First-principles data

At the PET-OMat-S (machine-learned potential) level, Si3GeC2 (Cc) (remark: without LO-TO splitting) shows a top optical phonon of 746 cm-1. At the GGA-PBEsol level, V_C^0 (site 4 of 5) in SnSi4C5 (R3m) (30-atom cell) shows a calculated gap between filled and empty levels of 0.000 eV. At the GGA-PBEsol level, a slab model of the (10-10) surface of Pd3PtTe4 (about 7 Å thick, with Se for the outermost Te) shows a mean distance to the nearest neighbour of 2.660 Å, a height between the outermost atoms of 5.320 Å and a distance from a replaced site to the nearest atom of the rest of the film of 2.624 Å. At the DFT-LDA level, HfZrCN (R3m) shows a density of states within about 0.4 eV of the Fermi level of 0.243 states/eV per atom. According to GGA-PBEsol, the (11-20) Cd2PI surface (P3m1) (6.5 Å film) has an electron affinity of 3.9 eV. At the GGA-PBE level, NiRu3GeSi (Pmn21) (remark: doubtful: it includes the strain energy of another functional's geometry) shows an energy of mixing from Ni4GeSi and Ru4GeSi in the Pmn21 structure of 35.67 meV/atom. At the MACE-MPA-0+D3(BJ) (machine-learned potential) level, ZrGeSi4O12 (C222) shows a highest zone-centre vibration of the computed cell of 1177 cm⁻¹. According to PBEsol+D3(BJ), V_Cu^0 in CuGaI4 (I-4) (30-atom cell, from the pure elements) (remark: doubtful: it includes the strain energy of another functional's geometry) has a defect formation energy of 0.2 eV. According to r²SCAN, a neutral As vacancy in In3P2As (P3m1) (24-atom cell, from the pure elements) (remark: doubtful) has a defect formation energy of 2.8 eV. At the r²SCAN level, the (10-10) wurtzite InP surface (3.6 Å film) shows a surface energy of 0.5 J/m2. Measurements on InP (F-43m) find a surface energy of 0.86 J/m² (single crystal, (110) face, indentation bend fracture). At the HSE level, Au substituting for Cd in cubic perovskite CsCdBr3 (Pm-3m) (25% Au) shows a calculated gap between filled and empty levels of 0.835 eV, a net spin moment of the cell of 0.997 μB and a largest spin moment on one atom of 0.369 μB. At the PBE+D3(BJ) level, H_i^0 in Cs2AgInBr6 (I4/mmm) (30-atom cell) shows a calculated widest gap near the Fermi level of 0.548 eV and a calculated gap between filled and empty levels of 0.000 eV. In experiments on undoped Cs2AgInBr6 (Fm-3m), the optical gap is 2.36 eV (powder, diffuse reflectance). According to PBE+D3(BJ), P_S in 2H-SnS2 (P-3m1) (under +1.6% of biaxial strain in the (0001) plane, 1 in 18) has a substitution energy of 2.1 eV. According to GGA-PBEsol, Au_Cu in NiCuAl2 (P4/mmm) (25% Au) (remark: doubtful: the average over energy may be far from the value at the Fermi level itself, and can even change the other way) has a density of states within about 0.4 eV of the Fermi level of 0.251 states/eV per atom. At the PET-OMat-S (machine-learned potential) level, the (11-20) MnZnTe2 surface (R3m) (8.7 Å film) (remark: not the ground state) shows a surface energy of 0.3 J/m2. According to PET-OMAD-S (machine-learned potential), Al2NP (R3m) has a volume of 15 Å³/atom. According to r²SCAN0, a sheet of Sb2Se3 (Pnma) (2 layers) has a calculated smallest direct gap of 2.078 eV. Measurements on bulk Sb2Se3 (orthorhombic, Pnma) find a smallest direct gap of 1.17 eV (298 K). At the GGA-PBEsol level, Bi substituting for Ti in a sheet of ZrTiP2Cl2 (1 in 6) (remark: doubtful) shows an electron affinity of 5.4 eV. At the PBE+D3(BJ) level, the (100) BAl2P2As surface (Imm2) (5.5 Å film) shows an ionization energy of 5.4 eV. At the GGA-PBEsol level, Te_As in V3As2Se3 (P-62m) (1 in 6) (remark: not the ground state) shows a substitution energy of 0.2 eV. At the SevenNet-l3i5 (machine-learned potential) level, Cs2CdCl2F2 (I4/mmm) (remark: doubtful: the cell and its end members may not have kept one structure) shows an energy of mixing from Cs2CdCl4 and Cs2CdF4 in the I4/mmm structure of 73.52 meV/atom. According to r²SCAN+rVV10, a 2D sheet of GeBiSbTe4 (R3m) (1 layer) (remark: doubtful) has an ionization energy of 5.1 eV. According to GGA-PBEsol, Pd substituting for Rh in RhCd2 (P4/mmm) (under -0.8% of biaxial strain in the (001) plane, 25% Pd) has a lattice constant a of 4.480 Å, a lattice constant c of 3.022 Å, a mean distance from the doped site to its 10 nearest neighbours of 2.774 Å and a change in volume per atom of 0.158 %. At the PBE+D3(BJ) level, a 2D sheet of bismuthinite (Bi2S3) (1 layer) shows an ionization energy of 5.9 eV.